Computed values

Hf1 Mo1 N4 W2 [No. 164], (11-20) in-plane biaxial strain of +2.4%, no out-of-plane cell relaxation by GGA-PBE => calculated energy gap 0.00 eV
Nb1 O8 Ti2 V1 [No. 47], biaxially strained by -2% in the (100) plane by GGA-PBEsol => magnetic moment per atom 0.14 μ_B/atom
Cd1 Mg2 Te5 Zn2 [No. 44] by LDA (remark: doubtful: it includes the strain energy of another functional's geometry) => formation energy per atom -0.54 eV per atom
Nb1 Ni1 O4 [No. 71], with the lattice vectors of FeNbO4 by GGA-PBEsol => magnetic moment per atom 0.00 μ_B/atom
Ge1 O8 Si1 W2 [No. 47] by r²SCAN => calculated energy gap 0.00 eV
Al3 N1 P2, free-standing 2D crystal by PET-OMAD-S (machine-learned potential) => in-plane ⟨Y2D⟩ 66.00 N/m
α-Ta2C [P-3m1], -1% biaxial strain in the (0001) plane by PW91 => mean atomic volume 13.8 Å³ per atom; vs measured: unstrained Ta2C (P-3m1): volume = 13.77 Å³/atom (293 K, diffraction)
Cu2 F7 Mn1 Na1 [No. 15] by r²SCAN => maximum spin magnetic moment on a single atom 4.580 μ_B
rock-salt SrTe [Fm-3m], -1.5% biaxial strain in the (001) plane by HSE06@PBE => calculated energy gap 2.31 eV; vs measured: unstrained SrTe (Fm-3m): smallest direct gap = 3.6 eV (optical spectroscopy)
Mn1 Te1 [No. 225] by GGA-PBE => magnetic moment per atom 2.25 μ_B/atom
1T-HfSe2, shear strain of +0.75% between the [11-20] and [0001] directions by PBE+D3(BJ) => lowest Γ-point phonon frequency excluding acoustic modes (imaginary reported as negative) 96.77 1/cm
Cu1 K5 Se3 [No. 189] by PBE+D3 (remark: doubtful) => hole eff. mass (directional harmonic avg.) 4.548 m0
C1 Mn1 Mo1 N1 [No. 187], shear strain of +2.25% between the [0001] and [1-100] directions by GGA-PBEsol => DOS near EF (about ±0.2 eV) 0.735 states/eV per atom, spin polarization near EF 34.04 %, maximum spin magnetic moment on a single atom 1.749 μ_B, strain energy 2.773 meV per atom, shear component of the stress tensor 4.321 GPa
TiSiC2 [P3m1] by PET-OMAD-S (machine-learned potential) => lowest Γ-point phonon frequency excluding acoustic modes (imaginary reported as negative) 55.83 1/cm
Ba1 Ce1 Cl3 N1 [No. 46], (001) in-plane biaxial strain of +3.6%, no out-of-plane cell relaxation by GGA-PBE => avg. NN distance rNN 2.699 Å, shortest bond length from N to its first coordination sphere 2.099 Å, distance from nitrogen to the furthest atom in its first coordination sphere 2.099 Å
C1 Ge1 Sn2 [No. 115] by revPBE => mean atomic volume 23.0 Å³ per atom
Al1 Bi2 Cl2 Pd3 [No. 119], under 2 GPa by r²SCAN+rVV10 => DOS near EF (about ±0.2 eV) 0.286 states/eV per atom
Mn1 Si1 [No. 216] by r²SCAN (remark: doubtful: it includes the strain energy of another functional's geometry) => formation energy per atom 0.70 eV per atom; vs measured: Mn1 Si1 (P213): formation enthalpy = -14.48 kcal/mol (298 K)
wurtz-stannite Li2CdSnS4, biaxially strained by -1.5% in the (010) plane by GGA-PBEsol => hole eff. mass (directional harmonic avg.) 0.646 m0
PtNi3SiGe3 [Pm], -3% biaxial strain in the (001) plane, other dimensions held by GGA-PBEsol => DOS near EF (about ±0.2 eV) 0.299 states/eV per atom, mean in-plane stress (negative in compression) -13.91 GPa
L10 NiFe, relaxed from Cmmm by LDA => magnetic moment per atom 1.63 μ_B/atom; vs measured: Fe0.5Ni0.5 (alloy, Fm-3m): saturation moment per atom = 1.65 μB (magnetisation)
Ba2 Nb1 O6 Sc1 [No. 25], biaxially strained by -1.2% in the (010) plane by r²SCAN (remark: doubtful) => me* 0.85 m0
As1 Na3 Se4 [No. 114], biaxially strained by +1.5% in the (001) plane by PET-OMat-S (machine-learned potential) => strain energy 1.188 meV per atom, mean in-plane stress (negative in compression) 0.483 GPa
Hf3 Se8 Zr1, free-standing 2D crystal, uniaxial Δa/a0 = +1.5%, with a the shortest lattice vector by r²SCAN => EA 5.02 eV
As4 Ge1 Se8 Sn1, free-standing 2D crystal by HSE (remark: doubtful: the step to a band edge, which was taken from another method's bands, may not hold here) => ionisation energy 5.41 eV
orthorhombic MgSiN2 by GGA-PBE => hole eff. mass (directional harmonic avg.) 1.395 m0
Ca1 Co2 P2 [No. 139] by GGA-PBE => mean atomic volume 14.2 Å³ per atom
Cr2 Hf1 W2 Zr1 [No. 44], -0.8% [010] uniaxial strain by GGA-PBEsol => DOS near EF (about ±0.2 eV) 0.542 states/eV per atom, strain energy 0.878 meV per atom, σ (uniaxial, tension positive) -2.083 GPa
Al3 As5 Ga3 Sb1 [No. 8] by GGA-PBE => mean atomic volume 24.8 Å³ per atom
In [No. 139], under 4 GPa by GGA-PBE => DOS near EF (about ±0.2 eV) 0.436 states/eV per atom, Fermi-surface average of vF 15.35 10⁵ m/s, direction-averaged ωp 10.94 eV, ab-plane unscreened plasma frequency 11.15 eV, Drude plasma energy ħω_p along the c axis 10.49 eV, direction-averaged ρλ 6.823 10⁻¹⁶ Ω m²; vs measured: In (I4/mmm) at ambient pressure: plasma energy = 10.9 eV (unrestricted Drude plus two-Lorentz fit)
Mo1 S4 W1, free-standing 2D crystal, under an in-plane biaxial strain of +4% by r²SCAN => EA 4.89 eV
rock-salt CrN [Fm-3m] by LDA (remark: not the ground state) => magnetic moment per atom 0.76 μ_B/atom